At the vdW-DF3-opt1 level, Pb₂SnI₆ (R3̄m) shows a lowest optical phonon at the zone centre (negative if imaginary) of 14.11 cm⁻¹.

At the HISS level, rocksalt InN (-0.5% uniaxial strain along [111]) shows a volume of 12.2 Å³ per atom. When unstrained InN (P63mc) is measured, the volume is 15.39 Å³/atom (diffraction).

According to DFT (r2SCAN), Pt4P3N5 (R3) has an energy of mixing from PtN2 and PtP2 in the Pa-3 structure of -5.703 meV/atom.

According to DFT-PBEsol, RhAl3S6 (R-3) (-0.8% uniaxial strain along [0001]) has an energy relative to the unstrained cell of 0.322 meV/atom and a uniaxial stress, positive in tension of -0.741 GPa.

According to SevenNet-l3i5 (machine-learned potential), YNi2Zn (R-3m) has a volume of 16.9 Å³ per atom.

At the DFT-PBEsol level, tetragonal scheelite BiVO₄ (I4₁/a) (-2% biaxial strain in the (001) plane) shows a volume of 12.4 Å³ per atom. Experiment gives unstrained BiVO4 (Pbcn) a volume of 13.46 Å³/atom (diffraction).

At the DFT-PBEsol level, MgZnSe₂ (P3m1) (-3% uniaxial strain along [0001]) shows an energy relative to the unstrained cell of 5.215 meV/atom and a uniaxial stress, positive in tension of -2.108 GPa.

At the HISS level, NbW₃RuC₅ (P3m1) shows a density of states within about 0.2 eV of the Fermi level of 0.181 states/eV per atom.